First-principles data

intermetallic CaIn4 [C2/m, monoclinic]
functional: DFT-r2SCAN
atomic volume: 27.6 A^3/atom

intermetallic V14WMo [Cmmm, orthorhombic]
functional: DFT-r2SCAN
atomic volume: 13.7 A^3/atom

Ca3SeF3 [R-3]
functional: DFT-r2SCAN
atomic volume: 19.1 A^3/atom

tantalum carbide (Ta2C) [P-31m, trigonal]
functional: DFT-r2SCAN
atomic volume: 13.8 A^3/atom
experiment: Ta2C (P-3m1): volume 13.77 Å³/atom (293 K, diffraction)